First-principles data

Compound & Symmetry & Method & Index of refraction & Birefringence δ & experimental value \\
\hline
aluminium metaphosphate (AlP3O9) & P2_1/c, No. 14 & r²SCAN, of the electrons alone, at long wavelengths & 1.433 & 0.009 & AlP3O9 (I-43d): refractive index = 1.545 (powder, at 589 nm, grain immersion) \\